First-principles data

Within PBE, Na2BaMgP2O8 (space group P-3) (-0.75% biaxial strain in the (0001) plane) is found to have a wavenumber of the lowest-lying optical phonon at the Brillouin zone centre (negative if imaginary) of 82.49 cm⁻¹, a ⟨ε$_∞$⟩ of 2.794, a mean long-wavelength refractive index of 1.671 and an optical birefringence (extraordinary minus ordinary) of -0.005.

hexagonal Pd$_2$TiNiGe$_2$ (space group P$\bar{6}$m2) was studied in PET-OMat-S (machine-learned potential), where its cell volume per atom equals 14.8 A^3/atom.

Within HSE06, wurtzite indium phosphide (space group P6$_3$mc) is found to have a calculated bandgap energy of 1.28 eV. Measurements on InP (P63mc) find a band gap of 1.42 eV (nanostructure, 300 K, photoluminescence).

Within PBEsol, monoclinic FeNiBP (space group Pm) is found to have a shortest P–neighbor distance in the first coordination shell of 1.969 Å and a maximum first-shell bond length around phosphorus of 2.350 Å.

Within r²SCAN, tetragonal zirconium germanate (space group P$\bar{4}$m2) is found to have a m$_e$* of 0.30 m0.

Within HSE06, a two-dimensional structure of GeCrTe$_3$ is found to have an IP of 5.20 eV.

Within MACE-MPA-0 (machine-learned potential), Hg8S7Se (space group P3m1) (remark: without LO-TO splitting) is found to have a highest optical phonon frequency at Γ of 259 cm⁻¹.

hexagonal HfNb$_2$Mo$_3$N$_6$ (space group P$\bar{6}$m2) (P$\bar{6}$m2-ordered, unlike-pair fraction 0%) was studied in PET-OMAD-S (machine-learned potential), where its energy relative to the P3m1 ordering equals -5.089 meV/atom.